When ordered Cs0.5Rb0.5Te0.5Se0.5 (P3m1) is calculated with r2SCAN, the electron effective mass m* is 0.34 mₑ. We ran r2SCAN on Ga2B2P3Sb (R3m) (+4.5% biaxial strain in the (0001) plane) and found that its electron effective mass m* is 0.17 mₑ. When orthorhombic WO3 (Pbcn) (at 8 GPa) is calculated with r2SCAN (remark: doubtful: the result may have an error that comes from the set-up or the analysis), the electron effective mass m* is 0.45 mₑ. Experiment gives WO3 (P21/c) at ambient pressure an electron mass of 0.9 m_e (298 K, approximate value). We ran MS2 on GaAl5P5As (P3m1) (-3.6% equibiaxial strain in (0001)) and found that its electron effective mass m* is 0.32 mₑ. We ran r2SCAN+rVV10 on InSnCrCl6 (P3) and found that its electron effective mass m* is 1.59 mₑ. When As2S3 (P21/m) is calculated with PBEsol+D3(BJ), the electron effective mass m* is 0.15 mₑ. We ran mTASK on C6H4ClNO (P21) (remark: doubtful) and found that its electron effective mass m* is 4.86 mₑ. When CsAgO2 (Cmcm) is calculated with r2SCAN (remark: doubtful), the electron effective mass m* is 1.77 mₑ. When RuO4 (C2/c) (-1% equibiaxial strain in (001)) is calculated with r2SCAN+D3(BJ), the electron effective mass m* is 2.41 mₑ. When C14H14N4O6 (P-1) (uniaxially strained by -2.4% along [010]) is calculated with r2SCAN+D3(BJ), the electron effective mass m* is 4.23 mₑ. When Sc2GaF9 (P-3m1) is calculated with PBEsol (remark: doubtful), the electron effective mass m* is 3.93 mₑ. We ran PBEsol on Rb2PdH6 (Fm-3m) (+1% biaxial strain in the (001) plane, other dimensions held) (remark: doubtful) and found that its electron effective mass m* is 0.72 mₑ. We ran PBEsol on Li4Nb4SO7 (Cm) and found that its electron effective mass m* is 2.05 mₑ. We ran r2SCAN+D4 on C10H15N3O8 (P1) (remark: doubtful) and found that its electron effective mass m* is 6.30 mₑ. We ran r2SCAN+SOC on GeO2 (I41/amd) and found that its electron effective mass m* is 0.28 mₑ. We ran r2SCAN+D3(BJ)-ATM on C4H8N2O2Se (P-1) (-0.5% equibiaxial strain in (010)) (remark: doubtful) and found that its electron effective mass m* is 4.04 mₑ. We ran HSE06 on Ag2MnSnS4 (I-4) and found that its electron effective mass m* is 0.23 mₑ. When SO2 (Aea2) (at 3 GPa) is calculated with HSE06+D3, the electron effective mass m* is 1.85 mₑ. When rhombohedral perovskite BiAlO3 (+2% biaxial strain in (10-10), no Poisson relaxation) is calculated with PBEsol, the electron effective mass m* is 0.40 mₑ. When C4H3N3 (Pc) (uniaxial ε_[001] = +4.5%, ε_⊥ = 0) is calculated with LDA, the electron effective mass m* is 2.86 mₑ. We ran r2SCAN+rVV10 on C7H5AtO2 (P21) (remark: doubtful) and found that its electron effective mass m* is 3.94 mₑ. We ran r2SCAN on Pb4CdS3Se2 (R3m) (remark: doubtful) and found that its electron effective mass m* is 0.18 mₑ. We ran r2SCAN on Li2PbGeS3Se (Cm) and found that its electron effective mass m* is 0.40 mₑ. We ran HSE06 on KRhSe2 (R-3m) (uniaxially strained by +2% along [0001]) and found that its electron effective mass m* is 0.31 mₑ. We ran HSE06 on ordered CdSnSb1.5P0.5 (C2) and found that its electron effective mass m* is 0.03 mₑ. When Ge4H11NO2Te (Pmn21) is calculated with TASK, the electron effective mass m* is 1.51 mₑ. We ran vdW-DF-cx on 3R-MoSe2 (R3m) (uniaxially strained by -1% along [0001]) and found that its electron effective mass m* is 0.60 mₑ. When MoSe2 (1H monolayer, P63/mmc) is measured, the electron mass is 0.8 m_e (monolayer, temperature dependence of Shubnikov-de Haas oscillation amplitude). We ran PBEsol on Cs3Tl2GaO6 (C2/m) (+0.75% equibiaxial strain in (010)) and found that its electron effective mass m* is 0.28 mₑ. When LiAgC2 (P-6m2) (+3% biaxial strain in the (0001) plane) is calculated with HSE06, the electron effective mass m* is 0.37 mₑ. When SrGeCl6 (Fm-3m) is calculated with PBEsol+D3(BJ)-ATM, the electron effective mass m* is 0.45 mₑ. When ordered Sn0.5Ge0.5Se (Pm) (uniaxial ε_[010] = +1.5%, ε_⊥ = 0) is calculated with r2SCAN+rVV10, the electron effective mass m* is 0.34 mₑ. When ordered Hg0.5Zn0.5S (R3m) is calculated with AM05, the electron effective mass m* is 0.08 mₑ.